r²SCAN+D3(BJ) predicts that ordered In₀.₅Ga₀.₅S (C2/m) has a volume per atom of 24 A^3/atom.

r2SCAN predicts that Pb2 Se2 Sr1 Te1 (Imm2) has a volume per atom of 32 A^3/atom.

r2SCAN predicts that Au1 Ca5 Zn4 (P4/mmm) has a volume per atom of 24 A^3/atom.

PET-OMAD-S (machine-learned potential) gives ScInN2 (Pmc21) a volume per atom of 15 A^3/atom.

PBEsol predicts that PdPt2Al (P4/mmm) has a volume per atom of 14 A^3/atom.

r2SCAN gives Ag2 O3 S1 (P2₁/c) a volume per atom of 15 A^3/atom. Experiment gives it a volume of 14.69 Å³/atom (diffraction).

MACE-MPA-0 (machine-learned potential) predicts that Hf1 Si1 Ta1 (I4/mmm) has a volume per atom of 18 A^3/atom.

r²SCAN+D3(BJ)-ATM gives Rh5Zn (P4/mmm) a volume per atom of 14 A^3/atom.

MACE-MPA-0 (machine-learned potential) predicts that K3MoSe4 (I-43m) has a volume per atom of 33 A^3/atom.

PBEsol gives F1 Se1 Y1 (P6₃/mmc) a volume per atom of 18 A^3/atom. Experimentally, F1 Se1 Y1 (Pnma) has a volume of 21.28 Å³/atom (diffraction).

PBEsol gives double perovskite Ca₂CoTeO₆ a volume per atom of 12 A^3/atom.

r2SCAN predicts that Ag1 S2 Sb1 (Pnma) has a volume per atom of 24 A^3/atom. In the lab, Ag1 S2 Sb1 (C2/c) shows a volume of 23.17 Å³/atom (diffraction).

PET-MAD-S 1.6 (machine-learned potential) gives ordered Ga₀.₅Al₀.₅P (P2/m) a volume per atom of 21 A^3/atom.

r2SCAN gives S1 Se5 Sn5 (C2/m) a volume per atom of 27 A^3/atom.

r2SCAN predicts that Cs2AgCoI2Cl4 (C2/m) has a volume per atom of 33 A^3/atom.

r²SCAN+rVV10 gives As1 F10 Ge2 Sb1 (P1) a volume per atom of 15 A^3/atom.

LDA predicts that Cl6 Cs1 I1 (R3̄m) has a volume per atom of 29 A^3/atom.

PBEsol predicts that Ag1 Ru3 Ti4 (Fmmm) has a volume per atom of 15 A^3/atom.

r2SCAN predicts that Mo1 Ta2 W2 (R3̄m) has a volume per atom of 17 A^3/atom.

PET-MAD-S 1.6 (machine-learned potential) gives CaPdGe (P21/c) a volume per atom of 21 A^3/atom.

MACE-MPA-0+D3(BJ) (machine-learned potential) gives Zr2SnS2Se4 (Cm) a volume per atom of 24 A^3/atom.

r²SCAN+rVV10 predicts that Mn1 S6 Te2 (C2/m) has a volume per atom of 23 A^3/atom.

r2SCAN gives Pt1 Sn3 Sr1 (Fmm2) a volume per atom of 26 A^3/atom.

LDA predicts that ordered WS₁.₅Te₀.₅ (C2/m) has a volume per atom of 19 A^3/atom.